First-principles data

At the DFT-PBEsol level, ZrCoGe2 (Pmc21) shows a magnetic moment per atom of 0.03 μ_B/atom.
At the DFT (r2SCAN) level, HfMo2O8Ti (P2/m) shows a magnetic moment per atom of 0.33 μ_B/atom.
At the BLYP level, MnO4V (Cmcm) (+3% [100] uniaxial strain) shows a magnetic moment per atom of 0.35 μ_B/atom.
According to DFT-PBE, Fe2MnPt (Pmm2) (+1% (100) biaxial strain) has a magnetic moment per atom of 2.31 μ_B/atom.
According to DFT-PBE, pyrochlore Gd2O7Sn2 (-4.5% biaxial strain in (001), no Poisson relaxation) has a magnetic moment per atom of 1.27 μ_B/atom.
At the RPBE level, a freestanding sheet of S4VZr shows a magnetic moment per atom of 0.17 μ_B/atom.
At the PBE+U level, B2EuSi2 (I4/mcm) shows a magnetic moment per atom of 0.00 μ_B/atom.
According to DFT (r2SCAN), K2Mn4O9 (P42/m) has a magnetic moment per atom of 0.80 μ_B/atom.
At the DFT-PBE level, CaPdCoSb2 (I-4m2) (on the lattice of CaPdCoAs2) shows a magnetic moment per atom of 0.00 μ_B/atom.
At the DFT-PBEsol level, As4Cr3Mo (P2/m) shows a magnetic moment per atom of 0.89 μ_B/atom.
According to DFT-PBE, MgCu2-type Fe2Sc has a magnetic moment per atom of 0.91 μ_B/atom. As measured, Fe2Sc (P63/mmc) has a net moment of 0.967 μB/atom (at 4.2 K, by magnetometry).
According to PBE+U, CoLi2Na3O4 (Pmn21) has a magnetic moment per atom of 0.00 μ_B/atom.